DFT results

When rhombohedral LiNbO3 in R3c is calculated with PBE0@PBE, the calculated band gap is 6.14 eV. Experimentally, it has a band gap of 4.2 eV (trigonal, single crystal).

When the (10-10) surface of Ni3C in R-3c (3.9 Å film) is calculated with PBEsol, the surface energy is 2.63 J/m2.

When a neutral Sn-on-Ge antisite (site 6 of 6) in SnSi5Ge6 in P3m1 (36-atom host supercell, chemical potentials taken from the elemental phases) is calculated with revPBE (remark: doubtful: it includes the strain energy of another functional's geometry), the formation energy is 0.45 eV.

When SrZn2Si2 in Imm2 is calculated with PBEsol, the lowest optical phonon at the zone centre (negative if imaginary) is 55.14 cm⁻¹.

We ran PBEsol on hexagonal Laves phase NbFe2 (remark: doubtful) and found that its density of states within about 0.4 eV of the Fermi level is 1.298 states/eV per atom, its spin polarisation near the Fermi level is 1.54 % and its largest spin moment on one atom is 0.965 μB.

When the (110) surface of zinc-blende GaSb in F-43m (8.8 Å film) is calculated with r²SCAN, the mean distance to the nearest neighbour is 2.643 Å, the distance between the film's outermost nuclei is 7.088 Å and the shortest distance between two atoms is 2.630 Å.

When the (110) surface plane of CsYHgSe3 in Cmcm (12.2 Å thick film) is calculated with PBEsol, the surface energy is 0.35 J/m2.

When the (100) surface of Zn3SSe2 in Cmc21 (5.9 Å film) is calculated with r²SCAN, the surface energy is 0.43 J/m2.

We ran SevenNet-l3i5 (machine-learned potential) on LaZn5 in P6/mmm and found that its formation energy is -0.32 eV/atom. Experimentally, it has a formation enthalpy of -188.4 kJ/mol (powder, 298 K, solution calorimetry in liquid tin).

When Sn3SiGe2C6 in Cm is calculated with r²SCAN (remark: doubtful: it includes the strain energy of another functional's geometry), the formation energy is 0.51 eV/atom.

We ran PBEsol on B replacing Si (site 2 of 2) in SnSi2N4 in P21/m (1 of 8 replaced) and found that its substitution energy is 3.01 eV.

When Fe2CoPt3Ni2 in Fmm2 is calculated with PET-OMat-S (machine-learned potential), the bulk modulus is 184 GPa.

We ran PBE0@PBE on the (111) surface plane of Cs2SnI6 in Fm-3m (7.0 Å thick film) and found that its calculated smallest direct gap is 2.200 eV.

We ran PET-OMat-S (machine-learned potential) on LaPt5 in P6/mmm and found that its formation energy is -0.79 eV/atom.

When a sheet of PbGeBr2I2 in P2/m (1 layer) is calculated with HSE03, the calculated band gap is 2.70 eV.

We ran PBEsol on the (001) surface of Ge2Si in C2/c (9.7 Å film, hydrogen-capped) and found that its electron affinity is 3.68 eV.

We ran PBEsol on Fe2SbAsS2 in P21 and found that its electron effective mass is 0.98 m_e.

We ran PBE+D3(BJ) on a two-dimensional structure of CdCl2 in R-3m (2 layers thick) and found that its calculated band gap is 3.75 eV. As measured, bulk CdCl2 (R-3m) has a band gap of 6.4 eV (single crystal, near-normal-incidence reflectance).

We ran r2SCAN+D3(BJ) on a neutral interstitial Li atom in WVS4 in P-6m2 (24-atom host supercell, chemical potentials taken from the elemental phases) (remark: doubtful: the cells may differ in a second way, such as a distortion that only some of them made, so their differences needn't come from the stated change) and found that its formation energy is -2.06 eV.

We ran r²SCAN on Al6P2SbAs3 in Cm (remark: doubtful) and found that its electron effective mass is 0.33 m_e.

We ran PBE+U on HfZr2TiO8 in Amm2 and found that its mean electronic relative permittivity is 5.880 and its long-wavelength refractive index (mean over directions) is 2.425.

When ZnSiAs2 in R3m is calculated with PBE, the lattice constant a is 4.003 Å and the lattice constant c is 19.49 Å.

When Cd3Br2Cl4 in P-1 is calculated with LDA, the formation energy is -1.42 eV/atom.

When the (11-20) surface of Li2TaNbO6 in R-3 (10.4 Å film) is calculated with PBEsol (remark: doubtful: the cells may differ in a second way, such as a distortion that only some of them made, so their differences needn't come from the stated change), the ionization potential is 6.71 eV.